In experiments on BN (hexagonal (layered), P63/mmc), the smallest direct gap is 6.42 eV (film, 300 K, photocurrent excitation spectroscopy). Within LDA, a 2D form of boron nitride (BN) in P$\bar{6}$m2 (layer number N = 1) is found to have a calculated smallest direct gap of 4.604 eV.
Within HSE06@PBE, the (100) surface of GeSiO4 in P21 (8.8 Å film) is found to have an IP of 9.76 eV.
A Cu$_\text{Fe}$ center in Au$_7$Fe in I4/mmm (sublattice concentration 1/4) was studied in PBEsol, where its ΔE$_{sub}$ equals -0.94 eV.
Within LDA, a neutral Al interstitial in AlAs in I-4m2 (under -1% of biaxial strain in the (001) plane, 32-atom cell, Al-rich) (remark: doubtful: it includes the strain energy of another functional's geometry) is found to have a defect formation energy of 3.38 eV.
A 2D form of ordered W$_{0.5}$Mo$_{0.5}$O$_3$ in Amm2 (layer number N = 1) was studied in r2SCAN+rVV10 (remark: doubtful), where its IP equals 8.99 eV.
Ga6Al12P3Si2As13 in P31m (middle pair) was studied in PBE (remark: doubtful: it includes the strain energy of another functional's geometry), where its energy of the pair relative to the two isolated defects equals -0.123 eV.
MgSnSi2O6 in C2/c was studied in r²SCAN, where its formation energy from the elements equals -2.69 eV atom⁻¹.
Within PBE+D2, ZrSeTe in P$\bar{3}$m1 (remark: doubtful: it includes the strain energy of another functional's geometry) is found to have a formation energy from the elements of -1.07 eV atom⁻¹.
Within PBEsol, ordered Mg$_{0.75}$Cd$_{0.25}$O in P$\bar{4}$3m is found to have an electron band mass of 0.28 m0.
Within PBEsol, a neutral B vacancy (site 2 of 2) in ScTaB4 in Pmmm (24-atom cell, from the pure elements) is found to have a defect formation energy of 3.29 eV.
InAlAs2 in P-3m1 was studied in PBEsol, where its volume equals 20.5 Å³/atom.
Within LDA, the (100) face of molybdenum diphosphide (MoP$_2$) in C2/m (11.1 Å thick) is found to have an electron work function of 4.85 eV.